PBE0 predicts that CsSnI3 (Pnma) (on the r2SCAN+rVV10 structure) (remark: it relaxed far from the starting structure) has a computed E_gap of 1.63 eV.
When CsPbI3 (Pnma) is measured, the formation enthalpy is -538.9 kJ/mol (solution calorimetry in DMSO). HSE06, corrected for spin-orbit coupling predicts that γ-cesium lead triiodide (#62) has a formation energy from the elements of -1.08 eV atom⁻¹.
Experiment gives Al2O3 (R-3c) a formation enthalpy of -1675.7 kJ/mol (α). HSEsol gives α-aluminum oxide (#167) a formation energy from the elements of -3.27 eV atom⁻¹.
When V2GeC (P63/mmc) is measured, a = 3, c = 12.25 Å (MAX phase). revTPSS predicts that V2GeC (P63/mmc) has a cell parameter a of 2.977 Å and a c-axis length of 12.090 Å.